According to vdW-DF-cx, shandite-type Co$_{3}$Sn$_{2}$S$_{2}$ (no spin) has an atomic volume of 15.2 Å³ per atom. Measurements on Co3Sn2S2 (R-3m) find a volume of 15.54 Å³/atom (diffraction). At the HSE06@PBE level, K$_{2}$RbBiCl$_{6}$ (space group Fm$\bar{3}$m, No. 225) shows a calculated direct band gap of 4.898 eV. At the PBEsol level, NaI (space group Fm$\bar{3}$m, No. 225) (-3% uniaxial strain along [111]) (remark: doubtful; without LO-TO splitting) shows a highest phonon wavenumber at q = 0 (without LO–TO splitting) of 132 cm-1. Measurements on NaI (Fm-3m) find a highest zone-centre phonon of 115 cm⁻¹ (film, far-infrared transmission). According to PBE, Fe$_{3}$Au$_{3}$O$_{8}$ (space group R32, No. 155) (-2% biaxial strain in the (0001) plane) has an electronic DOS in a window of about ±0.4 eV centered on the Fermi energy of 0.575 states/eV per atom, a degree of spin polarisation around E$_{F}$ of -58.34 %, a largest on-site spin moment of 2.434 Bohr magnetons and a half-trace of the in-plane stress tensor (compression negative) of -2.841 GPa. According to rev-vdW-DF2+U, Sr$_{2}$Ti$_{2}$Sb$_{2}$OF$_{2}$ (space group I4/mmm, No. 139) has an electronic DOS in a window of about ±0.2 eV centered on the Fermi energy of 0.380 states/eV per atom. According to PET-OMat-S (machine-learned potential), CoO (space group P4$_{2}$/mmc, No. 131) (on the lattice of PdO) (remark: without LO-TO splitting) has a highest phonon wavenumber at q = 0 (without LO–TO splitting) of 556 cm-1. As measured, CoO (Fm-3m) has a highest zone-centre phonon of 336 cm⁻¹ (at room temperature, by infrared reflectivity, on a single crystal). According to WC, ZrWS2 (space group Pmm2) has an electronic DOS in a window of about ±0.2 eV centered on the Fermi energy of 0.549 states/eV per atom and an average electron speed at the Fermi level of 4.630 10⁵ m/s. At the HSE03 level, Zn4GeSiO8 (space group I-4) (+1% uniaxial strain along [110]) shows a calculated direct band gap of 3.903 eV. According to MACE-MPA-0 (machine-learned potential), Ni3Pd (space group P-6m2) has an atomic volume of 12.2 Å³ per atom. At the r²SCAN+rVV10 level, YSc$_{2}$In$_{2}$N$_{5}$ (space group P$\bar{1}$, No. 2) (remark: doubtful: it includes the strain energy of another functional's geometry) shows a ΔH$_{f}$ of -1.31 eV/atom. At the BLYP level, cubic ScN (-3% biaxial strain in the (001) plane) shows an electronic DOS in a window of about ±0.2 eV centered on the Fermi energy of 0.015 states/eV per atom, an energy relative to the unstrained structure of 29.82 meV per atom and a half-trace of the in-plane stress tensor (compression negative) of -14.37 GPa. According to LDA, C40 VSi$_{2}$ (space group P6$_{2}$22, No. 180) has an atomic volume of 12.3 Å³ per atom. As measured, VSi2 (P6222) has a volume of 12.82 Å³/atom (diffraction). According to PBE, Pb$_{2}$TiSnO$_{6}$ (space group Pmm2, No. 25) (+1.5% biaxial strain in the (010) plane) has an atomic volume of 14.1 Å³ per atom. According to PBE, YNbO$_{4}$ (space group P4/nbm, No. 125) (remark: doubtful: it includes the strain energy of another functional's geometry) has an energy relative to the P$\bar{4}$m2 phase of -233.2 meV per atom. According to SevenNet-l3i5 (machine-learned potential), Sr$_{2}$BiNbO$_{6}$ (space group I4/m, No. 87) has an atomic volume of 15.3 Å³ per atom. At the r²SCAN level, PbCdSe$_{2}$ (space group I4/mcm, No. 140) (on the lattice of PbCdTe2) shows a calculated energy band gap of 0.26 eV. At the PBEsol level, Sc$_{2}$InN$_{3}$ (space group P4/mmm, No. 123) (+3% uniaxial strain along [001]) shows an atomic volume of 11.8 Å³ per atom. According to PBEsol, Zn2SSe (space group P-4m2) has a G$_{H}$ of 31.51 GPa, a Hill Young's modulus E$_{H}$ of 82.48 GPa, an elastic stiffness c11 of 122.7 GPa, an elastic stiffness c12 of 34.48 GPa and an elastic stiffness c13 of 58.85 GPa. At the PBE level, Li4Y3GaSe8 (space group R3m) (remark: doubtful) shows a hole conductivity effective mass (directional harmonic mean) of 1.336 m_0. According to MACE-MPA-0 (machine-learned potential), ordered Zn$_{0.75}$Hg$_{0.25}$Te (space group P6$_{3}$mc, No. 186) has a minimum optical phonon frequency ω$_{min}$ at the Γ point (imaginary modes negative) of 27.53 cm-1. According to PW91, NiCuAl (space group F$\bar{4}$3m, No. 216) (on the lattice of PtCuAl) has a calculated energy band gap of 0.00 eV. At the PET-OMAD-S (machine-learned potential) level, Ta$_{3}$W$_{2}$Cr$_{3}$N$_{4}$ (space group P4mm, No. 99) (+2.4% biaxial strain in the (001) plane) shows an energy relative to the unstrained structure of 26.78 meV per atom and a half-trace of the in-plane stress tensor (compression negative) of 15.03 GPa. According to r²SCAN+rVV10, Pb3HfZrSnO9 (space group P3m1) (remark: doubtful: it includes the strain energy of another functional's geometry) has a ΔH$_{f}$ of -2.48 eV/atom. At the PBEsol level, MgS (space group P6$_{3}$mc, No. 186) (-2% biaxial strain in the (0001) plane) shows a calculated direct band gap of 3.354 eV. At the LDA level, CrHfC2 (space group R-3m) (on the lattice of CrNbC2) shows a calculated energy band gap of 0.00 eV. At the PBEsol level, KInHf2O6 (space group P4/mmm) shows an atomic volume of 13.4 Å³ per atom. At the vdW-DF-C09 level, HfPtTe$_{4}$ (space group P2/m, No. 10) shows an electronic DOS in a window of about ±0.2 eV centered on the Fermi energy of 0.393 states/eV per atom. According to LDA, SrAu2S4 (space group I41/a) has an atomic volume of 21.3 Å³ per atom. At the PBEsol level, Cu$_{5}$FeSe$_{6}$ (space group P3m1, No. 156) shows an atomic volume of 18.7 Å³ per atom. According to PBEsol, ordered Sn$_{0.5}$Si$_{0.5}$O$_{2}$ (space group P2, No. 3) (+1.6% biaxial strain in the (010) plane) has an average electron effective mass of 0.46 m_0. According to PET-MAD-S 1.6 (machine-learned potential), WNb$_{2}$CN$_{2}$ (space group C2, No. 5) has an atomic volume of 10.8 Å³ per atom. According to RPBE, orthorhombic tridymite (SiO$_{2}$) (space group C222$_{1}$, No. 20) (+2% biaxial strain in the (001) plane) has an atomic volume of 16.8 Å³ per atom. As measured, unstrained SiO2 (C2221) has a volume of 15.08 Å³/atom (diffraction).